Calculated properties

K2NaAlAs2 (potassium sodium aluminum arsenide) [Ibam, #72] by DFT (PBE) -> average volume per atom 28.0 Å³ per atom
BaCu2SnSe4 (barium copper tin selenide) [Ama2, #40] by DFT (PBE) -> average volume per atom 27.5 Å³ per atom [measured: volume 26.37 Å³/atom (298 K, diffraction)]
TiN (titanium nitride) by r2SCAN meta-GGA -> average volume per atom 9.5 Å³ per atom [measured: volume 9.49 Å³/atom (diffraction)]
LiPS3 [C2/m] by PET-OMat-S (machine-learned potential) -> average volume per atom 21.8 Å³ per atom [measured: volume 20.67 Å³/atom (diffraction)]